Within PBEsol, TaNbCo6 in P4/mmm (remark: doubtful: it includes the strain energy of another functional's geometry) is found to have a ΔHf of -0.20 eV atom⁻¹.

FeAg in P4/mmm was studied in MACE-MPA-0 (machine-learned potential) (remark: without LO-TO splitting), where its highest-frequency Γ mode without LO–TO splitting equals 211 cm-1.

PtCo in Pm3̄m was studied in SevenNet-l3i5 (machine-learned potential), where its V/N equals 13.6 Å^3/atom. As measured, PtCo (P4/mmm) has a volume of 13.34 Å³/atom (diffraction).

Cu (copper) was studied in SCAN, where its V/N equals 11.3 Å^3/atom. Measurements on it find a volume of 11.49 Å³/atom (180 K, diffraction).

Within PBE, Li2FeTe2 in P-4m2 (spins alternating (100) planes) is found to have a V/N of 25.6 Å^3/atom.

A freestanding sheet of Bi₂Te₃ (bismuth telluride) was studied in GLLB-SC, where its calculated band gap Eg equals 1.76 eV.

S (sulfur) in P3₁21 was studied in r²SCAN (remark: doubtful: it relaxed to a cell whose proportions differ from the given one's by over 8%), where its V/N equals 27.6 Å^3/atom. Experimentally, S (Fddd) has a volume of 26.15 Å³/atom (293 K, diffraction).

Within MACE-MPA-0 (machine-learned potential), Zr₅C₂N₃ in R3̄m is found to have a V/N of 12.5 Å^3/atom.